Calculated properties

Task: estimate the DFT-PBEsol result for Ta2O5 (ditantalum pentoxide) in Pbam (uniaxial strain ε = -1% along [100]).
Answer: calculated min. direct gap 2.952 eV
When unstrained Ta2O5 (Amm2) is measured, the band gap is 4.0 eV (powder, diffuse reflectance).

Task: estimate the DFT (r2SCAN) result for HfTiO4 in P4/nmm (on the lattice of HfZrO4).
Answer: calculated min. direct gap 1.569 eV

Q: What does hybrid DFT (HSE06) give for AgCNS in C2/c (-1.5% biaxial strain in the (100) plane, other dimensions held)?
A: The calculated min. direct gap is 3.752 eV.

Task: estimate the r2SCAN+D3(BJ) result for As4S2TeSeCl4 in Cm.
Answer: calculated min. direct gap 1.218 eV

Q: What does hybrid DFT (HSE06) give for CuAlTe2 (copper aluminium ditelluride) in I-42d?
A: The calculated min. direct gap is 2.200 eV and the directional harmonic mean hole mass ⟨1/m_h*⟩⁻¹ is 0.337 m_e.
As measured, CuAlTe2 (I-42d) has a band gap of 2.06 eV (approximate).

Q: What does hybrid DFT (HSE06) give for AlB4N5 in I-4m2 (-0.5% biaxial strain in the (100) plane)?
A: The calculated min. direct gap is 5.031 eV, the strain-induced change in total energy is 1.041 meV/atom and the average in-plane stress (σ_xx + σ_yy)/2 (tensile > 0) is -4.699 GPa.

Q: What does hybrid DFT (HSE06) give for Ba3ZrTi2O9 in Amm2 (at 6 GPa)?
A: The calculated min. direct gap is 3.695 eV.

Q: What does PBE0 give for ordered Zr0.5Ti0.5O2 in Pmmm (uniaxial strain ε = +2.4% along [010])?
A: The calculated min. direct gap is 4.173 eV.
As measured, unstrained Zr0.5Ti0.5O2 (alloy, Pbcn) has a band gap of 3.65 eV (diffuse reflectance at room temperature).

Task: estimate the hybrid DFT (HSE06) result for Mg5BeSSe5 in R3.
Answer: calculated min. direct gap 3.901 eV, directional harmonic mean hole mass ⟨1/m_h*⟩⁻¹ 0.579 m_e, VRH shear modulus G 20.97 GPa, aggregate Young's modulus Y (VRH) 55.76 GPa, elastic tensor component C11 85.68 GPa and elastic tensor component C12 43.95 GPa

Q: What does hybrid DFT (HSE06) give for Cu2TiF6 in P-31m?
A: The calculated min. direct gap is 2.014 eV.

Q: What does DFT (r2SCAN) give for Na4K2I5Cl in C2/m (same cell size and shape as Na4Ag2I5Cl)?
A: The calculated min. direct gap is 4.479 eV.

Task: estimate the B3PW91 result for Sr2BiSbO6 in R-3.
Answer: calculated min. direct gap 4.482 eV and median photon energy hν for optical transitions 9.040 eV

Q: What does hybrid DFT (HSE06) give for ordered Ba0.5Sr0.5Ge2O3 in Amm2?
A: The calculated min. direct gap is 2.275 eV and the directional harmonic mean hole mass ⟨1/m_h*⟩⁻¹ is 0.470 m_e.

Task: estimate the M08-SO result for C28H26Pb2 in P-1.
Answer: calculated min. direct gap 3.659 eV

Task: estimate the HSEsol result for In4GaB2P7 in Imm2.
Answer: calculated min. direct gap 0.893 eV

Q: What does DD-r2SCANH give for CdI3 in C2 (+1.6% equibiaxial strain in (100))?
A: The calculated min. direct gap is 3.611 eV and the median photon energy hν for optical transitions is 7.374 eV.

Task: estimate the HSE06+D3 result for C10H14O4Pt in P-1 (-0.8% equibiaxial strain in (001)).
Answer: calculated min. direct gap 3.697 eV, strain-induced change in total energy 0.351 meV/atom and average in-plane stress (σ_xx + σ_yy)/2 (tensile > 0) -0.267 GPa

Q: What does hybrid DFT (HSE06) give for SrLaZnNbO6 in P1 (on the lattice of BaLaZnNbO6)?
A: The calculated min. direct gap is 5.034 eV.

Q: What does GLLB-SC give for MgPbSSe in R3m?
A: The calculated min. direct gap is 2.101 eV.

Q: What does HISS give for C3H5N3O8 in Cmc21?
A: The calculated min. direct gap is 6.561 eV.

Q: What does hybrid DFT (HSE06) give for RbCl3 in R-3m (same cell size and shape as KCl3)?
A: The calculated min. direct gap is 4.321 eV.

Task: estimate the hybrid DFT (HSE06) result for Cu2SrSe2 in P-3m1.
Answer: calculated min. direct gap 1.658 eV and directional harmonic mean hole mass ⟨1/m_h*⟩⁻¹ 0.316 m_e

Q: What does TPSSh give for ordered Ba0.5Ca0.5Te in P4/mmm?
A: The calculated min. direct gap is 2.186 eV.

Task: estimate the HISS result for C10H8As3O6V in C2.
Answer: calculated min. direct gap 2.849 eV

Q: What does HSE06+D3 give for GeH3Cl (monochlorogermane) in Cmc21 (-1% equibiaxial strain in (001))?
A: The calculated min. direct gap is 6.263 eV, the strain-induced change in total energy is 0.026 meV/atom and the average in-plane stress (σ_xx + σ_yy)/2 (tensile > 0) is -0.121 GPa.

Task: estimate the r2SCAN+rVV10 result for CrNiF6 in R-3.
Answer: calculated min. direct gap 0.488 eV

Q: What does HSE06+D3 give for C10H6Br2N2O4 in P-1 (at 1 GPa)?
A: The calculated min. direct gap is 2.333 eV.

Task: estimate the DD-RSH-CAM result for SrTiP2O8 in P-3m1.
Answer: calculated min. direct gap 6.047 eV

Task: estimate the BEEF-vdW result for n-decane (C10H22) (at 0.5 GPa).
Answer: calculated min. direct gap 7.110 eV

Task: estimate the hybrid DFT (HSE06) result for Al5P2As2Sb in C2 (on the lattice of Ga5P2As2Sb).
Answer: calculated min. direct gap 2.206 eV

Task: estimate the PBEsol0 result for Li2CuPS4 in I-42m.
Answer: calculated min. direct gap 3.752 eV

Q: What does r2SCAN+D3(BJ) give for C8H7ClO2Ru in P-1 (at 2 GPa)?
A: The calculated min. direct gap is 2.860 eV.